DFT results

1. Ba3Fe2O8 in No. 12: r²SCAN+U shifted to the HSE06 gap refractive index (589 nm, 9° from c) 2.42, refractive index along the b axis at 589 nm 2.47, refractive index at 589 nm nearly normal to the bc plane 2.98
2. Cs2Pu2HfSe6 in C2/m: r²SCAN+rVV10 shifted to the HSE06 gap refractive index n for 589 nm light polarised almost normal to the a–b plane 2.19, RI at 589 nm (vibration direction 4° from a) 2.58, refractive index along the b axis at 589 nm 2.65
3. La2CoCrO6 in No. 148: r²SCAN+U shifted to the HSE06 gap n⊥c (λ = 589 nm) 2.39, RI at 589 nm (along c) 2.34
4. C13H14Co in No. 7: r²SCAN+rVV10 shifted to the HSE06 gap refractive index (589 nm, 33° from c) 1.80, RI at 589 nm (vibration direction 54° from a) 1.85, refractive index along the b axis at 589 nm 1.94
5. C4H10N8NiS2 in C2/c: r²SCAN+rVV10 shifted to the HSE06 gap refractive index (589 nm, 52° from c) 1.65, refractive index along the b axis at 589 nm 1.95, RI at 589 nm (vibration direction 29° from a) 2.12
6. Fr2NiO2 in No. 139: r²SCAN+U+rVV10 shifted to the HSE06 gap n⊥c (λ = 589 nm) 1.79, RI at 589 nm (along c) 2.04
7. Tl2Zn(SO4)2·6H2O in No. 14: r²SCAN shifted to the HSE06 gap refractive index (589 nm, 51° from c) 1.65, refractive index along the b axis at 589 nm 1.66, RI at 589 nm (vibration direction 35° from a) 1.67 [expt.: refractive index 1.615 (powder, at 589 nm, greatest principal value, grain immersion in white light)]
8. HgMnBr4 in No. 166: r²SCAN+U+rVV10 shifted to the HSE06 gap n⊥c (λ = 589 nm) 2.18, RI at 589 nm (along c) 2.15